Calculated properties

| crystal | symmetry | system | measured | functional | remark | result |
|---|---|---|---|---|---|---|
| nitronium nitrate (N2O5) | P63/mmc | - | - | TPSS | - | effective mass of electrons 7.80 mₑ |
| Ag4AlGaB2S8 | C2 | - | - | r2SCAN | - | cell volume per atom 18.7 A^3/atom |
| MoSn$_{2}$ | Fddd, #70 | - | - | HSEsol | - | cell volume per atom 20.0 A^3/atom |
| Au$_{2}$CuP | P4/mmm, #123 | - | - | MS0 | - | formation enthalpy 0.25 eV atom⁻¹ |
| Hf3Pd | Pm-3n | - | - | r2SCAN | - | cell volume per atom 19.6 A^3/atom |
| Be$_{2}$Zn$_{5}$S$_{7}$ | R3m, #160 | - | - | r2SCAN | - | effective mass of electrons 0.27 mₑ |
| TiMnCo$_{6}$ | P4/mmm, #123 | - | - | PBEsol+SOC | - | theoretical energy gap 0.00 eV |
| Fe$_{9}$Co$_{2}$Pd | P4/mmm, #123 | - | - | SevenNet-0 (machine-learned potential) | - | isotropic shear modulus μ (Hill approximation) 34.42 GPa; Young's modulus (Voigt–Reuss–Hill average) 98.56 GPa; elastic constant C$_{11}$ 322.0 GPa; elastic constant C$_{12}$ 157.9 GPa; elastic constant C$_{13}$ 238.5 GPa; elastic constant C$_{33}$ 255.1 GPa |
| rocksalt cadmium sulphide | - | under biaxial strain of +1.2% in the (111) plane | unstrained CdS (hexagonal, P63mc): band gap 2.42 eV | HSE06 | - | theoretical min. direct gap 2.520 eV; ΔE vs. the undeformed cell 2.133 meV atom⁻¹; mean biaxial stress (tension positive) 1.589 GPa |
| Pd$_{3}$Al | Fm$\bar{3}$m, #225 | - | - | r2SCAN | - | mean density of states in a window of roughly ±0.2 eV centred on E$_{F}$ 0.362 states/eV per atom; average Fermi velocity 6.671 10⁵ m/s; ΔE relative to Pm$\bar{3}$m 21.69 meV atom⁻¹ |
| face-centered cubic zirconium | - | - | Zr (P63/mmc): longitudinal speed of sound 4.695 km/s (polycrystal, 298 K, ultrasonic), transverse speed of sound 2.25 km/s (polycrystal, 293 K); Zr (hcp, P63/mmc): shear modulus 35 GPa, Young's modulus 96 GPa; Zr (α (hcp), P63/mmc): Poisson's ratio 0.35 (298 K) | PBEsol | - | mean density of states in a window of roughly ±0.4 eV centred on E$_{F}$ 1.421 states/eV per atom; isotropic shear modulus μ (Hill approximation) 31.72 GPa; Young's modulus (Voigt–Reuss–Hill average) 85.70 GPa; Poisson's ratio (Voigt–Reuss–Hill average) 0.351; speed of sound (longitudinal, polycrystalline) 4.504 km/s; transverse acoustic velocity v$_{T}$ in polycrystalline form 2.159 km/s |
| Si | R-3m | - | - | SOGGA | - | mean density of states in a window of roughly ±0.2 eV centred on E$_{F}$ 0.420 states/eV per atom |
| GeF$_{4}$ (germanium tetrafluoride) | C2/c, #15 | (010) in-plane biaxial strain of +3%, no out-of-plane cell relaxation | - | HSE06+D3 | - | theoretical min. direct gap 8.393 eV; ΔE vs. the undeformed cell -0.305 meV atom⁻¹; mean biaxial stress (tension positive) 0.512 GPa |
| Nb4W2Mo3 | P-3m1 | - | - | AM05 | - | theoretical energy gap 0.00 eV |
| Au$_{2}$CdGeS$_{4}$ | Amm2, #38 | - | - | PBEsol | - | mean density of states in a window of roughly ±0.2 eV centred on E$_{F}$ 0.338 states/eV per atom |
| Pt3Rh3Al2 | Pmmm | - | - | r2SCAN | - | formation enthalpy -0.62 eV atom⁻¹ |
| ZnTe (zinc telluride) | P6$_{4}$22, #181 | external pressure of 2 GPa | ZnTe (zincblende, F-43m) at ambient pressure: hole mass 0.6 m_e | PBEsol | - | reciprocal of the direction-averaged inverse hole effective mass 0.133 mₑ |
| pre-perovskite PTO | - | - | - | PBEsol | - | effective mass of electrons 1.03 mₑ |
| SeO$_{2}$ (selenium dioxide) | P2$_{1}$2$_{1}$2$_{1}$, #19 | +3.6% shear, axes [100] and [001] | - | rev-vdW-DF2 | doubtful | effective mass of electrons 0.86 mₑ |
| Au$_{4}$GeSb$_{3}$ | Pm$\bar{3}$m, #221 | - | - | GAM | - | mean density of states in a window of roughly ±0.2 eV centred on E$_{F}$ 0.506 states/eV per atom |
| InSnBi | Pnma, #62 | under biaxial strain of +1% in the (010) plane | - | MACE-MPA-0 (machine-learned potential) | - | ΔE vs. the undeformed cell 1.050 meV atom⁻¹; mean biaxial stress (tension positive) 0.559 GPa |
| wurtzite InP | P63mc | +2.25% shear strain between [0001] and [1-100] | - | GFN1-xTB (tight binding) | - | ΔE vs. the undeformed cell 0.851 meV atom⁻¹; shearing stress (τ) 0.454 GPa |
| FeCo$_{2}$Al$_{3}$ | I4/mmm, #139 | - | - | HSE06 | - | elastic constant C$_{33}$ 392.0 GPa; elastic constant C$_{44}$ 159.1 GPa; Poisson's ratio (Voigt–Reuss–Hill average) 0.199; speed of sound (longitudinal, polycrystalline) 8.031 km/s; transverse acoustic velocity v$_{T}$ in polycrystalline form 4.921 km/s; elastic-constant Debye temperature T$_{D}$ 723.7 K |
| Mg$_{3}$RuPd$_{2}$InPb$_{2}$ | Amm2, #38 | - | - | PBEsol | - | incompressibility 89 GPa |
| BaAuBiS$_{3}$ | P2$_{1}$/m, #11 | - | - | SCAN | doubtful: it includes the strain energy of another functional's geometry | formation enthalpy -0.97 eV atom⁻¹ |
| Mg$_{2}$PdAu$_{3}$Zn$_{10}$ | Cm, #8 | - | - | PET-OMat-S (machine-learned potential) | - | cell volume per atom 16.5 A^3/atom |
| FeS$_{6}$F$_{2}$ | P$\bar{1}$, #2 | magnetic moments reversed on every other (100) plane | - | r2SCAN0 | - | theoretical energy gap 3.39 eV |
| V2GaB | P63/mmc | - | - | r2SCAN+SOC | - | formation enthalpy -0.41 eV atom⁻¹ |
| cubic BaFeO$_{3}$ | - | - | saturation moment per atom 0.7 μB (cubic perovskite, powder, in a saturating field, magnetisation) | LDA+U | - | net magnetization 0.83 μB per atom |
| PtCuGaAl | F$\bar{4}$3m, #216 | - | - | N12 | - | theoretical energy gap 0.00 eV |
| Ag2ZnSiS4 | I-4 | - | Ag2ZnSiS4 (monoclinic, Pc): band gap 3.28 eV (direct) | PBEsol | - | theoretical min. direct gap 1.677 eV |
| Ti$_{3}$Mo$_{2}$Cu | P4/mmm, #123 | - | - | PBEsol+SOC | - | mean density of states in a window of roughly ±0.2 eV centred on E$_{F}$ 1.123 states/eV per atom |